Simulation summary

DFT-HSE06 gives TiPd [Pmma, #51] (on the lattice of TiAg) a DOS within ~0.2 eV of E<sub>F</sub> of 0.846 states/eV per atom and a ⟨v<sub>F</sub>⟩ of 3.323 10⁵ m/s.
AM05 predicts that fcc copper has a DOS within ~0.2 eV of E<sub>F</sub> of 0.295 states/eV per atom, a ⟨v<sub>F</sub>⟩ of 10.99 10⁵ m/s, a free-carrier plasma energy averaged over all directions of 9.129 eV and a product of resistivity and electron mean free path, averaged over directions of 6.527 10⁻¹⁶ Ω m². Experimentally, it has a plasma energy of 8.8 eV (Drude fit to optical data).
mTASK predicts that AgCu<sub>2</sub>SbSe<sub>4</sub> [I-42m, #121] has a DOS within ~0.2 eV of E<sub>F</sub> of 0.065 states/eV per atom.
OFR2 predicts that WNi2 [Immm] (-1% biaxial strain in the (001) plane) has a DOS within ~0.2 eV of E<sub>F</sub> of 0.590 states/eV per atom and a ⟨v<sub>F</sub>⟩ of 4.158 10⁵ m/s.
DFT-PBEsol predicts that AuZn<sub>5</sub> [P-62m, #189] has a DOS within ~0.2 eV of E<sub>F</sub> of 0.173 states/eV per atom, a G<sub>Hill</sub> of 53.13 GPa, a Young's modulus E in the Hill approximation of 137.9 GPa, an elastic modulus C<sub>11</sub> of 190.2 GPa, an elastic modulus C<sub>12</sub> of 62.32 GPa and an elastic modulus C<sub>13</sub> of 88.46 GPa.
r²SCAN+SOC gives SrMgAu<sub>2</sub>Al<sub>2</sub> [P-3m1, #164] a DOS within ~0.2 eV of E<sub>F</sub> of 0.325 states/eV per atom.
optB88-vdW predicts that BaSbAs [P3m1, #156] has a DOS within ~0.2 eV of E<sub>F</sub> of 0.192 states/eV per atom.
DFT-PBEsol predicts that molybdenum phosphide [Cmcm, #63] has a DOS within ~0.2 eV of E<sub>F</sub> of 0.592 states/eV per atom and a ⟨v<sub>F</sub>⟩ of 5.055 10⁵ m/s.
DFT (LDA) gives Ta<sub>2</sub>CrFe [Fm-3m, #225] (+3% biaxial strain in the (001) plane) a DOS within ~0.2 eV of E<sub>F</sub> of 0.611 states/eV per atom, a ⟨v<sub>F</sub>⟩ of 2.642 10⁵ m/s, a strain energy of 39.55 meV/atom and a mean in-plane stress (negative in compression) of 14.83 GPa.
LAK predicts that GaAl<sub>3</sub>N<sub>3</sub>As [Cm, #8] has a DOS within ~0.2 eV of E<sub>F</sub> of 0.061 states/eV per atom.
DFT-PBEsol predicts that Zr<sub>3</sub>Ga [P6<sub>3</sub>/mmc, #194] has a DOS within ~0.2 eV of E<sub>F</sub> of 0.880 states/eV per atom, a G<sub>Hill</sub> of 41.89 GPa, a Young's modulus E in the Hill approximation of 111.4 GPa, an elastic modulus C<sub>11</sub> of 158.5 GPa, an elastic modulus C<sub>12</sub> of 99.41 GPa and an elastic modulus C<sub>13</sub> of 68.70 GPa.
rev-vdW-DF2 predicts that Mn [R-3m] (at 5 GPa) has a DOS within ~0.2 eV of E<sub>F</sub> of 1.412 states/eV per atom and a ⟨v<sub>F</sub>⟩ of 2.958 10⁵ m/s.
revTPSS predicts that SrCu<sub>3</sub>Si<sub>2</sub> [P6/mmm, #191] (on the lattice of SrPt3Si2) has a DOS within ~0.2 eV of E<sub>F</sub> of 0.430 states/eV per atom.
optB88-vdW gives ScPtPdZn [I-4m2, #119] a DOS within ~0.2 eV of E<sub>F</sub> of 0.400 states/eV per atom and a ⟨v<sub>F</sub>⟩ of 5.490 10⁵ m/s.
DFT-HSE06 gives Ta<sub>2</sub>Cu [P2<sub>1</sub>/m, #11] a DOS within ~0.2 eV of E<sub>F</sub> of 0.608 states/eV per atom.
DFT-PBEsol gives CrB-type molybdenum monoboride (-0.8% biaxial strain in the (001) plane) a DOS within ~0.2 eV of E<sub>F</sub> of 0.431 states/eV per atom, a ⟨v<sub>F</sub>⟩ of 6.027 10⁵ m/s, a strain energy of 2.558 meV/atom and a mean in-plane stress (negative in compression) of -5.130 GPa.
revTPSS predicts that SrMgGa3 [I-4m2] has a DOS within ~0.2 eV of E<sub>F</sub> of 0.265 states/eV per atom.
WC gives NbTaCr [Imma] a DOS within ~0.2 eV of E<sub>F</sub> of 0.548 states/eV per atom.
DFT-PBEsol predicts that MgYPd2 [Fm-3m] has a DOS within ~0.2 eV of E<sub>F</sub> of 0.530 states/eV per atom, a ⟨v<sub>F</sub>⟩ of 6.667 10⁵ m/s, a G<sub>Hill</sub> of 25.10 GPa, a Young's modulus E in the Hill approximation of 69.47 GPa, an elastic modulus C<sub>11</sub> of 125.2 GPa and an elastic modulus C<sub>12</sub> of 86.78 GPa.
TPSS gives BaFeRhP<sub>2</sub> [I-4m2, #119] a DOS within ~0.2 eV of E<sub>F</sub> of 0.441 states/eV per atom.
DFT-HSE06 predicts that CuNb<sub>2</sub>S<sub>5</sub>O [P1, #1] (+1.5% uniaxial strain along [010]) has a DOS within ~0.2 eV of E<sub>F</sub> of 0.197 states/eV per atom, a strain energy of 0.737 meV/atom and a uniaxial stress (tension positive) of 0.763 GPa.
DFT-r2SCAN predicts that Hf<sub>2</sub>ZnGa [Fm-3m, #225] has a DOS within ~0.2 eV of E<sub>F</sub> of 0.732 states/eV per atom, a ⟨v<sub>F</sub>⟩ of 4.113 10⁵ m/s, a free-carrier plasma energy averaged over all directions of 4.971 eV and a product of resistivity and electron mean free path, averaged over directions of 10.41 10⁻¹⁶ Ω m².
rev-vdW-DF2 gives RuMo<sub>3</sub>CN [Imm2, #44] a DOS within ~0.2 eV of E<sub>F</sub> of 0.515 states/eV per atom.
DFT (LDA) predicts that NaCdAs [P-6m2, #187] has a DOS within ~0.2 eV of E<sub>F</sub> of 0.087 states/eV per atom, a G<sub>Hill</sub> of 8.26 GPa, a Young's modulus E in the Hill approximation of 23.02 GPa, an elastic modulus C<sub>11</sub> of 103.8 GPa, an elastic modulus C<sub>12</sub> of 66.55 GPa and an elastic modulus C<sub>13</sub> of 4.82 GPa.
DFT-PBEsol predicts that PdCoO<sub>2</sub> delafossite has a DOS within ~0.2 eV of E<sub>F</sub> of 0.172 states/eV per atom.
DFT-PBEsol gives Mg2AuAg [I-4m2] a DOS within ~0.2 eV of E<sub>F</sub> of 0.211 states/eV per atom, a ⟨v<sub>F</sub>⟩ of 10.74 10⁵ m/s, a G<sub>Hill</sub> of 34.17 GPa, a Young's modulus E in the Hill approximation of 90.53 GPa, a free-carrier plasma energy averaged over all directions of 6.492 eV and an intraband plasma frequency ω<sub>p</sub> (E ∥ ab) of 7.062 eV.
DFT-r2SCAN predicts that MoPt [Pmma] has a DOS within ~0.2 eV of E<sub>F</sub> of 0.660 states/eV per atom and a ⟨v<sub>F</sub>⟩ of 4.002 10⁵ m/s.
DFT (LDA) predicts that ZrRh2 [P63/mmc] (on the lattice of NbRh2) has a DOS within ~0.2 eV of E<sub>F</sub> of 0.478 states/eV per atom.
DFT (LDA) gives Ba<sub>2</sub>CuAuO<sub>4</sub> [P4/mmm, #123] a DOS within ~0.2 eV of E<sub>F</sub> of 0.749 states/eV per atom and a maximum local spin moment of 0.001 μ_B.
DFT-r2SCAN gives SrGaB<sub>2</sub>O<sub>6</sub> [R-3, #148] (-0.5% biaxial strain in the (0001) plane) a DOS within ~0.2 eV of E<sub>F</sub> of 0.701 states/eV per atom, a strain energy of 0.280 meV/atom and a mean in-plane stress (negative in compression) of -1.014 GPa.
LDA (VWN)+SOC predicts that ordered W<sub>0.5</sub>Mo<sub>0.5</sub>Rh [I4/mmm, #139] has a DOS within ~0.2 eV of E<sub>F</sub> of 0.518 states/eV per atom and a ⟨v<sub>F</sub>⟩ of 6.657 10⁵ m/s.
MGGAC predicts that Co<sub>2</sub>Ni<sub>3</sub>Ag [P4/mmm, #123] (+0.75% biaxial strain in the (001) plane) has a DOS within ~0.2 eV of E<sub>F</sub> of 0.878 states/eV per atom, a spin polarisation of the electronic states near the Fermi level of -68.79 % and a maximum local spin moment of 2.027 μ_B.